First-principles data

GeIn$_{4}$STe$_{6}$ (P$\bar{3}$m1, no. 164), (0001)-plane biaxial strain: -3% | MS0 | calculated band-gap energy 0.00 eV
TiIr$_{2}$Al (Fm$\bar{3}$m, no. 225) | r²SCAN | calculated band-gap energy 0.00 eV
WRh2Co (Cmcm) | r²SCAN | calculated band-gap energy 0.00 eV
GaIn$_{2}$AlN$_{4}$ (I4/mmm, no. 139) | PBEsol | calculated band-gap energy 0.00 eV
Ag$_{2}$ZnSiSSe$_{3}$ (Cm, no. 8), (001)-plane biaxial strain: +1.2% | evGW0@r2SCAN | calculated band-gap energy 1.87 eV
Sb$_{2}$Al$_{3}$PAs$_{4}$ (Imm2, no. 44) | PBEsol | calculated band-gap energy 0.00 eV
KRb5Ag2Br4 (C2/m), -0.75% uniaxial strain along [100] | RS-DDH | calculated band-gap energy 3.30 eV
As$_{2}$SO$_{5}$ (Cm, no. 8), external pressure of 5 GPa | HSE06 | calculated band-gap energy 3.60 eV
CoSn$_{8}$ (P$\bar{6}$2m, no. 189) | HSE06 | calculated band-gap energy 0.00 eV
Cd$_{2}$SeTe, two-dimensional structure | rev-vdW-DF2 | calculated band-gap energy 0.00 eV
Ti$_{2}$N$_{2}$O (C2/m, no. 12), constrained to the Zr$_{2}$N$_{2}$O lattice | HSE06 | calculated band-gap energy 2.07 eV
Sc$_{4}$AuAg$_{2}$Al (R$\bar{3}$m, no. 166) | HSE06 | calculated band-gap energy 0.00 eV
M-yttrium niobate, (010)-plane biaxial strain: -2.25% | LAK | calculated band-gap energy 4.26 eV; vs experiment: unstrained YNbO4 (monoclinic fergusonite, C2/c): band gap 4.55 eV (powder, UV-vis diffuse reflectance)
Zr$_{5}$TaRu$_{8}$Ga$_{2}$ (P2/m, no. 10), (100) plane strained biaxially by +2.4%, remaining dimensions unchanged | HISS | calculated band-gap energy 0.00 eV
YAuOS (Cmme, no. 67), (001)-plane biaxial strain: -1% | GW (G0W0 from r2SCAN) | calculated band-gap energy 0.82 eV
Ti$_{2}$Fe$_{2}$Rh$_{2}$GaAl (P$\bar{4}$m2, no. 115) | AM05 | calculated band-gap energy 0.00 eV